First-principles data

Q: What does DFT-r2SCAN give for the 193Ir Mössbauer spectrum of ScIr4Zn8 (space group I4/mmm)?
A: The quadrupole splitting ΔEQ of Ir is -4.24 mm/s, the principal component of the electric field gradient at the iridium site is -27.4 ×10²¹ V/m² and the (Vxx − Vyy)/Vzz at the Ir site is 0.06.

Q: What does r2SCAN shifted to the HSE06 gap + SOC give for BaBiTe₂F (space group No. 129)?
A: The real part of the complex refractive index at 589 nm is 2.09.

Task: estimate the r2SCAN + SOC result for Cr₄ZnGaC₂ (space group No. 187).
Answer: MAE per unit volume -0.14 MJ/m³ and MCA energy -0.021 meV per magnetic atom

Q: What does revTPSS give for half-Heusler DyNiSb?
A: The V/N is 20.4 Å3/atom.
In the lab, it shows a volume of 20.92 Å³/atom (diffraction).